We ran revTPSS on ferroelectric orthorhombic hafnium(IV) oxide (-0.8% uniaxial strain along [010]) and found that its calculated band gap is 4.50 eV. Experiment gives unstrained HfO2 (phase not stated) a band gap of 5.8 eV (approximate value).
We ran LDA (VWN) on rhombohedral C2SiTi (space group #160) (on the lattice of ZrSiC2) and found that its calculated band gap is 1.13 eV.
We ran HSEsol on orthorhombic NbO6ScSr2 (space group #38) (remark: doubtful: the step to a band edge, which was taken from another method's bands, may not hold here) and found that its calculated band gap is 2.78 eV.
We ran TPSS on hexagonal AsBi2In2Lu (space group #187) (at 1 GPa) and found that its calculated band gap is 0.00 eV.
We ran PBE0 on tetragonal PbTiO3 (space group P4mm) (-0.8% uniaxial strain along [001]) and found that its calculated band gap is 3.92 eV.
We ran DFT-LDA on SbNiO3 (space group P4mm) (on the lattice of SbMnO3) and found that its calculated band gap is 0.00 eV.
We ran DFT (PBEsol) on tetragonal As6Ga7Sb (space group #119) (+1.6% biaxial strain in the (001) plane, other dimensions held) and found that its calculated band gap is 0.00 eV.
When Ga4TeSe3 (space group P3m1) (+2.4% biaxial strain in the (0001) plane) is calculated with r2SCAN+rVV10, the calculated band gap is 0.33 eV.
When trigonal WSeS (tungsten sulfide selenide) (space group #164) (+2.4% uniaxial strain along [1-100], other dimensions held) is calculated with HSE06@PBE, the calculated band gap is 1.14 eV. When WSeS (P3m1) is measured, the optical gap is 1.84 eV (film, 1 layer, photoluminescence band centre).
When orthorhombic ordered Hf0.5Ti0.5Ge (space group #51) (+0.75% biaxial strain in the (001) plane) is calculated with DFT-LDA, the calculated band gap is 0.00 eV.
We ran DFT-LDA on cubic ordered Cd0.75Zn0.25O (space group #215) and found that its calculated band gap is 0.00 eV. In the lab, Cd0.75Zn0.25O (alloy, Fm-3m) shows an optical gap of 2.8 eV.
When tetragonal GeMgO2 (space group #99) is calculated with PBE0@PBE, the calculated band gap is 2.88 eV.
When cubic potassium chlorostannate is calculated with PBE0@PBE, the calculated band gap is 4.54 eV.
We ran DFT (PBEsol) on a nanosheet of HfNI (hafnium nitride iodide) and found that its calculated band gap is 0.94 eV.
When hexagonal Pt6Si6Zr (space group #191) (at 10 GPa) is calculated with DFT (PBE), the calculated band gap is 0.00 eV.
We ran r2SCAN+rVV10 on orthorhombic CGe4Si4Ta (space group #44) and found that its calculated band gap is 0.00 eV.
When zinc blende gallium mononitride (space group #216) is calculated with B3PW91, the calculated band gap is 2.99 eV. Measurements on it find a band gap of 3.23 eV (cubic, 300 K).
We ran DFT (PBE) on tetragonal Al2BiLaO6 (space group #123) (on the lattice of LaYAl2O6) and found that its calculated band gap is 3.03 eV.
We ran GW (G₀W₀@LDA) on wurtzite Si0.5Ge0.5 (at 4 GPa) and found that its calculated band gap is 0.75 eV. In experiments on Si0.5Ge0.5 (alloy, amorphous), the optical gap is 1.45 eV (film, hydrogenated a-Si,Ge:H, about 50 at.% Ge, glow discharge, Tauc plot).
We ran rev-vdW-DF2 on trigonal S2Se4Ti2V (space group #156) and found that its calculated band gap is 0.00 eV.
When tetragonal C3Si (space group #115) (-1% biaxial strain in the (001) plane) is calculated with GFN1-xTB (tight binding), the calculated band gap is 1.84 eV.
We ran HSE06@PBE on body-centered tetragonal zinc monoxide and found that its calculated band gap is 2.56 eV. In the lab, ZnO (P63mc) shows a band gap of 3.2 eV (bulk).
We ran r2SCAN meta-GGA on HfCoNi2Si4 (space group Pm) and found that its calculated band gap is 0.00 eV.
When monoclinic indium(II) selenide is calculated with PBE+D3(BJ), the calculated band gap is 0.54 eV. Experimentally, InSe (rhombohedral, R3m) has a band gap of 1.32 eV (indirect).
When TiRuIr2O8 (space group Cmm2) (+1.6% uniaxial strain along [010]) is calculated with SCAN, the calculated band gap is 0.00 eV.
We ran r2SCAN meta-GGA on monoclinic GeHfO7Y2 (space group #8) and found that its calculated band gap is 4.95 eV.
When tetragonal SrC2 (space group I4/mmm) (+3% uniaxial strain along [110], other dimensions held) is calculated with DFT (PBE), the calculated band gap is 1.80 eV.
We ran DFT (PBEsol) on monoclinic Bi3Ca2Mg4Sb (space group #8) and found that its calculated band gap is 0.62 eV.
We ran optB88-vdW on tetragonal C2NbTi (space group #123) (+3% biaxial strain in the (001) plane) and found that its calculated band gap is 0.00 eV.
We ran GLLB-SC on monoclinic AlB5GaInN8 (space group #6) (-2.25% biaxial strain in the (001) plane, other dimensions held) and found that its calculated band gap is 4.16 eV.
When cubic Cl6NbTi (space group #225) (at 4 GPa) is calculated with AM05, the calculated band gap is 0.00 eV.
We ran r2SCAN meta-GGA on tetragonal Bi2CuO6 (space group #136) and found that its calculated band gap is 0.00 eV.